DFT results

Q: What does DFT-HSE06 give for SrZnSe2 [I-42d]?
A: The calculated band gap is 2.20 eV.

Task: estimate the DFT-r2SCAN result for CaNi<sub>5</sub>As<sub>2</sub> [Immm, no. 71].
Answer: ΔH<sub>f</sub> -0.41 eV per atom

Q: What does DFT-r2SCAN give for O at an interstitial site (O<sub>i</sub>) in Pt<sub>3</sub>Ge<sub>4</sub> [R-3m, no. 166] (remark: with the framework broken)?
A: The interstitial oxygen binding energy is 1.06 eV.

Q: What does r²SCAN+rVV10 give for MnPt<sub>2</sub>Se<sub>6</sub> [C2/m, no. 12]?
A: The energy of exfoliation is 20.8 meV/Å^2 and the exfoliation energy per unit area without the van der Waals term is 4.01 meV/Å^2.

Q: What does DFT-r2SCAN give for the (11-1) Li<sub>2</sub>Nb<sub>4</sub>O<sub>11</sub> surface [C2/c, no. 15]?
A: The surface energy is 0.80 J/m2.

Task: estimate the r²SCAN+rVV10 result for MgGe<sub>64</sub> [P-43m, no. 215].
Answer: shear modulus 36 GPa and E-modulus 92 GPa

Task: estimate the DFT-r2SCAN result for Al<sub>3</sub>BC [P6<sub>3</sub>/mmc, no. 194].
Answer: shear modulus 141 GPa and E-modulus 324 GPa

Q: What does DFT-HSE06 give for Li<sub>2</sub>TeCl<sub>6</sub> [P-31m, no. 162]?
A: The calculated band gap is 3.43 eV.

Task: estimate the r²SCAN+rVV10 result for Bi3InTe6 [R3m].
Answer: total magnetic moment per atom 0.00 μ_B/atom

As measured, PtS (P42/mmc) has a volume of 18.36 Å³/atom (diffraction).
Q: What does r²SCAN+rVV10 give for PtS [R-3m]?
A: The V/N is 17.6 Å³/atom.

Q: What does HSE06+D3 give for KSnSb [P63mc]?
A: The total magnetic moment per atom is 0.00 μ_B/atom.

Experimentally, Cd3P2 (Pn-3m) has a volume of 22.25 Å³/atom (diffraction).
Q: What does r²SCAN+rVV10 give for tetragonal cadmium phosphide?
A: The V/N is 23.5 Å³/atom.

Task: estimate the DFT-r2SCAN result for BaPtAuSn<sub>2</sub> [P4/nmm, no. 129].
Answer: total magnetic moment per atom 0.00 μ_B/atom

Task: estimate the DFT-r2SCAN result for Ga as a dilute alloying solute in C15 TiCr<sub>2</sub>.
Answer: gallium heat of solution -0.25 eV, E<sub>sol</sub>(Ga) at the solubility limit 1.13 eV and lattice volume change per dissolved gallium atom 3.2 Å3

Task: estimate the DFT-r2SCAN result for ScRu4Sn3 [I4/mmm].
Answer: shear modulus 103 GPa and E-modulus 263 GPa

Q: What does PET-MAD give for the (0001) MgTi<sub>3</sub>Ni<sub>4</sub> surface [R-3m, no. 166]?
A: The adsorption energy of intact N<sub>2</sub> from a machine-learned potential, with geometries optimized by the same potential is -1.71 eV.